First-principles data

- Ca-Cd-Al compound Ca3Cd2Al (P4/mmm, no. 123): HSE06 DOS within ~0.4 eV of E_F 0.475 states/eV per atom, highest Γ-point phonon frequency of the simulation cell 209.9 cm-1
- Li4BaAs2 (R-3m): vdW-DF-cx (remark: doubtful: it includes the strain energy of another functional's geometry) E_form -0.86 eV/atom
- AgCuIn2Se4 (silver copper indium selenide) (I-4, no. 82), at p = 4 GPa: GGA-PBEsol atomic volume 24.2 Å3/atom
- BaCa2LaAu (P4/mmm): MACE-MPA-0 (machine-learned potential) modulus of rigidity (Hill average) 10.58 GPa, Young's modulus (Voigt–Reuss–Hill average) 27.51 GPa, elastic stiffness constant C11 36.04 GPa, elastic stiffness constant C12 10.37 GPa, elastic stiffness constant C13 15.05 GPa, elastic stiffness constant C33 60.62 GPa
- Cu6ZnAl (P-6m2): r²SCAN E_form -0.14 eV/atom
- BaAl2O4 (barium aluminum oxide) (Ama2, no. 40), (001) in-plane biaxial strain of -1%: r²SCAN lattice constant a 8.720 Å, b 9.033 Å, lattice parameter c 5.215 Å, mass density 4.128 g/cc, mean nearest-neighbor separation 1.885 Å, d_min(O–first shell) 1.741 Å; vs expt.: unstrained BaAl2O4 (P63): density 3.99 g/cm³
- Ru-Pt-Ni compound Ru2PtNi (Cmmm, no. 65), (100) in-plane biaxial strain of +2.4%: vdW-DF3-opt2 atomic volume 13.7 Å3/atom
- Ta-Pt compound Ta5Pt3 (Cmmm, no. 65): HSE06 incompressibility 248 GPa
- MgZrN2 (R-3m): r²SCAN atomic volume 11.5 Å3/atom
- InAl3As4 (indium aluminum arsenide) (P-43m, no. 215), +1.6% strain along [001], no Poisson relaxation: GGA-PBEsol E(ε) − E(0) 1.877 meV per atom, axial stress under uniaxial loading (tensile positive) 1.577 GPa
- chalcopyrite ZnGeAs2 (I-42d): evGW0@r2SCAN computed band gap E_g 1.16 eV; vs expt.: band gap 1.15 eV (chalcopyrite, 300 K)
- Ca4Nb2O9 (calcium niobium oxide) (P6_3/m, no. 176): SevenNet-l3i5+D3(BJ) (machine-learned potential) (remark: without LO-TO splitting) highest-frequency Γ mode without LO–TO splitting 795 cm-1
- BaAlGaSe4 (barium aluminum gallium selenide) (Ama2, no. 40), -3% uniaxial strain parallel to [001]: LDA computed band gap E_g 2.26 eV
- SrHfO3 (strontium hafnium oxide) (C2/m, no. 12): r2SCAN+D3(BJ)-ATM ε(0) 12.1; vs expt.: SrHfO3 (orthorhombic perovskite, Pnma): static permittivity 26.2 (300 K, parallel-plate capacitance)
- RbTlBa2Br6 (rubidium thallium barium bromide) (R3, no. 146): GGA-PBEsol elastic stiffness constant C33 14.82 GPa, elastic stiffness constant C44 4.78 GPa, Voigt-Reuss-Hill Poisson ratio ν_VRH 0.385, aggregate compressional wave velocity V_P 2.248 km/s, v_t (polycrystal) 0.972 km/s, θ_D^el 93.85 K
- Mo3S5Se (P3m1, no. 156): rVV10 lowest optical phonon frequency at Γ (imaginary shown as negative) 24.67 cm-1